CoCr₄MgO₈ [F-43m]; HSE06 (remark: not the ground state); largest spin moment on one atom 2.910 μB
Mo4Co3 [R3], at 10 GPa; PBE; largest spin moment on one atom 0.194 μB
CoF₄Ni [P2₁/c], -2.25% uniaxial strain along [010], other dimensions held; PBEsol; largest spin moment on one atom 2.595 μB; energy relative to the unstrained cell 3.156 meV/atom; uniaxial stress, positive in tension -3.117 GPa
Cr₄Sc₂Si₅ [Ibam]; PBE; largest spin moment on one atom 0.530 μB
Ba₅BiMn₂O₁₀ [I4/mmm]; r2SCAN; largest spin moment on one atom 3.420 μB
EuMgPb [Pnma]; PBE+U; largest spin moment on one atom 6.760 μB
TiV4Zn3 [Ibam]; PBE; largest spin moment on one atom 0.410 μB
TiVO4 [Pmn21]; PBE; largest spin moment on one atom 0.715 μB; energy relative to the I-4m2 structure -2.83 meV/atom
CuH₁₂N₂O₆Pb [P-1]; r2SCAN+D3(BJ); largest spin moment on one atom 0.639 μB
O₄VZr [P-4m2]; vdW-DF-cx; largest spin moment on one atom 1.050 μB
AsMn₂Na₂Sb [P4mm], -1.2% uniaxial strain along [110]; PBEsol; largest spin moment on one atom 3.426 μB; energy relative to the unstrained cell 0.649 meV/atom; uniaxial stress, positive in tension -0.800 GPa
CdCsGdSe₃ [Cmcm]; PBE+U; largest spin moment on one atom 6.870 μB
Ca2TiMnO6 [P4/mmm]; r2SCAN+rVV10 (remark: not the ground state); largest spin moment on one atom 2.655 μB
calcite-type iron borate, +1.6% uniaxial strain along [0001]; r2SCAN (remark: not the ground state); largest spin moment on one atom 4.213 μB; energy relative to the unstrained cell 1.243 meV/atom; uniaxial stress, positive in tension 3.058 GPa [measured: unstrained FeBO3 (R-3c): ordered moment 4.7 μB (for Fe, 77 K)]
MnO₉P₂Zn₃ [C2/m]; PBE+U; largest spin moment on one atom 4.660 μB
FeLa₂Mn₃Si₄ [P-4m2]; PBE; largest spin moment on one atom 2.290 μB
chromium sulfide bromide [Pmmn]; WC; largest spin moment on one atom 2.701 μB [measured: ordered moment 3.09 μB (for Cr, at 1.8 K, by neutron diffraction, on a powder)]
CdNiPd₂ [Pmm2], spins ferromagnetic; LDA; largest spin moment on one atom 0.265 μB
As₇Li₂Ni₁₂ [P-6]; PBE; largest spin moment on one atom 0.000 μB
Mn₃Ni₁₂Pt₈Si₆ [Fm-3m]; PBE; largest spin moment on one atom 3.880 μB
spinel CoCr2O4 [Fd-3m], -2.4% biaxial strain in the (001) plane, other dimensions held; PBEsol; largest spin moment on one atom 2.681 μB; mean in-plane stress, positive in tension -11.05 GPa
Al₃Co₃Nb₂ [P-4m2]; PBEsol (remark: doubtful); largest spin moment on one atom 0.674 μB
Fe₄GeK₂O₉ [C2]; PBE+U; largest spin moment on one atom 4.220 μB
AlBi₂FeO₆ [R3]; HSE06; largest spin moment on one atom 4.195 μB
HfVO4 [Cm]; PBEsol+U; largest spin moment on one atom 1.064 μB
CuO₆PbSc₂ [P-6m2]; HSEsol; largest spin moment on one atom 0.591 μB
Mn₃SSe₂ [C2/m], +4.5% biaxial strain in the (010) plane, other dimensions held; PBE; largest spin moment on one atom 4.194 μB
F₆Hg₂Ni [P4₂/mnm]; r2SCAN; largest spin moment on one atom 1.760 μB
antifluorite potassium hexabromorhenate, +2% biaxial strain in the (111) plane, other dimensions held; optB86b-vdW (remark: not the ground state); largest spin moment on one atom 2.352 μB
Ca4Mn5Ge6 [Cmc21]; PBE; largest spin moment on one atom 3.530 μB
Hf2CoP2 [P63/mmc]; PBE; largest spin moment on one atom 0.250 μB
NiI2 [C2/m]; rVV10; largest spin moment on one atom 1.252 μB [measured: ordered moment 1.6 μB (for Ni, 4.2 K)]